Measurements on ZrSiO4 (I41/amd) find a volume of 10.94 Å³/atom (diffraction). zirconium silicate (ZrSiO4) (Cmmm) was studied in GGA-PBEsol, where its mean atomic volume equals 10.3 A^3/atom.
Experiment gives Si3N4 (P63/m) a volume of 10.39 Å³/atom (150 K, diffraction). Within LDA, beta-silicon nitride (initial space group P63/m) is found to have a mean atomic volume of 10.3 A^3/atom.
Sn2Si2CGe3 (R3m) (at 1 GPa) was studied in r²SCAN, where its mean atomic volume equals 21.8 A^3/atom.
α-NaAlO2 (R-3m) was studied in r²SCAN+D4, where its mean atomic volume equals 9.3 A^3/atom.
Li3MgNi4O8 (R-3m) was studied in PBE+U, where its mean atomic volume equals 8.9 A^3/atom.
Ga2Al3P2As3 (Cm) ((001) biaxial strain, ε = +2.4%) was studied in PET-OMat-S (machine-learned potential), where its mean atomic volume equals 23.1 A^3/atom.
Experimentally, CoPt (P4/mmm) has a volume of 13.34 Å³/atom (diffraction). fct CoPt (without spin polarization) was studied in GGA-PBE, where its mean atomic volume equals 13.0 A^3/atom.
W2Ta2S3Se5 (P3m1) was studied in vdW-DF-cx, where its mean atomic volume equals 20.1 A^3/atom.
Within PBE+U, NaMn8O13 (sodium manganese oxide) (R-3) is found to have a mean atomic volume of 11.4 A^3/atom.
In experiments on unstrained Ag3VO4 (C2/c), the volume is 14.58 Å³/atom (100 K, diffraction). silver orthovanadate (Ag3VO4) (C2/c) ((001) biaxial strain, ε = +1.5%) was studied in GGA-PBE, where its mean atomic volume equals 15.2 A^3/atom.
Within GGA-PBE, ThCr2Si2-type LaCo2P2 (I4/mmm) is found to have a mean atomic volume of 16.1 A^3/atom.
Within r²SCAN, SnSi3Ge4 (P-4m2) (+1.6% uniaxial strain parallel to [001]) is found to have a mean atomic volume of 23.2 A^3/atom.
In the lab, AuBe (P213) shows a volume of 12.71 Å³/atom (diffraction). intermetallic AuBe (Pm-3m) was studied in LDA, where its mean atomic volume equals 12.3 A^3/atom.
Within SevenNet-l3i5+D3(BJ) (machine-learned potential), GaAlAs2 (gallium aluminum arsenide) (Pm) is found to have a mean atomic volume of 23.0 A^3/atom.
Experimentally, unstrained BN (P63/mmc) has a volume of 9.04 Å³/atom (diffraction). Within LDA, h-boron nitride (P6_3/mmc) (+3.6% uniaxial strain parallel to [1-100]) is found to have a mean atomic volume of 9.0 A^3/atom.
TiMo3N4 (titanium molybdenum nitride) (C2/m) was studied in PET-OMAD-S (machine-learned potential), where its mean atomic volume equals 9.7 A^3/atom.
Ge5Si7 (P3m1) was studied in GFN1-xTB (tight binding), where its mean atomic volume equals 22.9 A^3/atom.
Within GGA-PBEsol, SrLa2Cu2O6 (strontium lanthanum copper oxide) (I4/mmm) (-3% uniaxial strain parallel to [100]) is found to have a mean atomic volume of 12.9 A^3/atom.
BaMnPAs (I4/mmm) was studied in SevenNet-0 (machine-learned potential), where its mean atomic volume equals 22.5 A^3/atom.
Within GGA-PBEsol, La2FeCoSi2 (lanthanum iron cobalt silicide) (P-4m2) ((001) biaxial strain, ε = -2.25%) is found to have a mean atomic volume of 18.7 A^3/atom.
Within GGA-PBE, intermetallic Ag3Cu3Sn2 (Pm) (+1% uniaxial strain parallel to [100]) is found to have a mean atomic volume of 17.2 A^3/atom.
Within r²SCAN, Zn3InAlO6 (zinc indium aluminum oxide) (R3m) (-2.4% uniaxial strain parallel to [1-100]) is found to have a mean atomic volume of 11.4 A^3/atom.
When PtSe2 (P-3m1) is measured, the volume is 20.18 Å³/atom (diffraction). Within PBE+D3(BJ), 1T-platinum diselenide (P-3m1) is found to have a mean atomic volume of 19.8 A^3/atom.
TiTaTe4 (titanium tantalum telluride) (P-3m1) was studied in rev-vdW-DF2, where its mean atomic volume equals 26.6 A^3/atom.
HfTaNbC3 (hafnium tantalum niobium carbide) (I4mm) was studied in LDA, where its mean atomic volume equals 11.1 A^3/atom.
In the lab, unstrained VIr (P4/mmm) shows a volume of 14.00 Å³/atom (diffraction). tetragonal VIr ((001) biaxial strain, ε = +1.5%) was studied in r²SCAN, where its mean atomic volume equals 13.9 A^3/atom.
Na5Cl3I2 (C2/m) ((001) biaxial strain, ε = +0.5%) was studied in PET-OMAD-S (machine-learned potential), where its mean atomic volume equals 26.6 A^3/atom.
Within MEAM (force field), intermetallic Co3Cu2 (C2/m) is found to have a mean atomic volume of 11.6 A^3/atom.
Experiment gives SiC (R3m) a volume of 10.37 Å³/atom (24-layer polytype, diffraction). Within r²SCAN, 24R-silicon carbide is found to have a mean atomic volume of 10.3 A^3/atom.
Within r²SCAN, In6PAs3Sb2 (P3m1) (-1.2% biaxial strain in the (0001) plane) is found to have a mean atomic volume of 24.0 A^3/atom.
L12 scandium trialuminide (Pm-3m) was studied in LDA, where its mean atomic volume equals 16.3 A^3/atom.
K2TaNbO6 (potassium tantalum niobium oxide) (P4mm) ((001) biaxial strain, ε = -1%) was studied in GGA-PBE, where its mean atomic volume equals 13.2 A^3/atom.